Crystal  Space group  Case  Functional  Remark  Atomic volume [Å3/atom]  measured
MoW2Se4Te2  P3m1  (0001)-plane biaxial strain: +0.75%  HSE06+D3  -  22.6  -
ordered ScTe0.5S0.5  R3m  (10-10)-plane biaxial strain: +2%  r2SCAN  -  21.8  -
Cd2AuAg3O8  P-1  -  PBEsol  -  12.3  -
GaRu2Fe  Fm-3m  under 6 GPa pressure  r2SCAN  -  12.9  -
PdPt2Ni2Ru  P4/mmm  (001)-plane biaxial strain: -2%  PBEsol  -  13.0  -
WAlO4  Immm  at 20 GPa  r2SCAN  doubtful: the cells may differ in a second way, such as a distortion that only some of them made, so their differences needn't come from the stated change  9.4  WAlO4 (C2/m) at ambient pressure: volume = 9.78 Å³/atom (diffraction)
SrMoS4  I41/amd  -  LAK  -  29.6  -
TiNBr  R-3m  (0001)-plane biaxial strain: +0.75%  rev-vdW-DF2  -  16.4  unstrained TiNBr (Pmmn): volume = 18.26 Å³/atom (diffraction)
MnCoCdSi  P4mm  +1.2% biaxial strain in the (100) plane  PBEsol  -  13.1  -
BaKP  F-43m  -  HSE06  -  37.1  -
NbWAu8  P4/m  -  r2SCAN  -  17.2  -
HgGeTe  C2/m  -  PBEsol  -  28.7  -
Pt2Nb2GeSi  Pmc21  -  r2SCAN  -  15.6  -
Bi4Sr4K2RbCs  I4mm  (001)-plane biaxial strain: +0.8%  PBEsol  -  46.5  -
ZrYNO2  I212121  under 8 GPa pressure  PBEsol  -  12.5  -
Bi2Sb2Te3S3  Pm  -  r²SCAN+D3(BJ)  -  29.8  -